Computed values

We ran r2SCAN on hexagonal indium monotelluride (space group #187) (+1.5% (0001) biaxial strain) and found that its calculated band gap E_g is 0.31 eV. Experimentally, unstrained InTe (I4/mcm) has a band gap of 0.22 eV (polycrystal, optical absorption). When BaNiSe2 (space group R-3m) (+1% biaxial strain in the (0001) plane) is calculated with PBEsol, the calculated band gap E_g is 0.32 eV. When MgZnSi2N4 (space group P21) (-0.8% uniaxial strain along [100]) is calculated with PBE0@PBE, the calculated band gap E_g is 5.91 eV. We ran GFN1-xTB (tight binding) on trigonal SnSi5C4Ge2 (space group #156) (-1.2% [1-100] uniaxial strain) and found that its calculated band gap E_g is 0.00 eV. When orthorhombic HfTi2VSe8 (space group #47) is calculated with HSE06, the calculated band gap E_g is 0.00 eV. When a two-dimensional (2D) nanosheet of WSSe is calculated with PBE, the calculated band gap E_g is 1.62 eV. When a two-dimensional (2D) nanosheet of molybdenum diselenide is calculated with PBE0@PBE, the calculated band gap E_g is 2.78 eV. When γ-TiCu (-0.8% [100] uniaxial strain) is calculated with AM05, the calculated band gap E_g is 0.00 eV.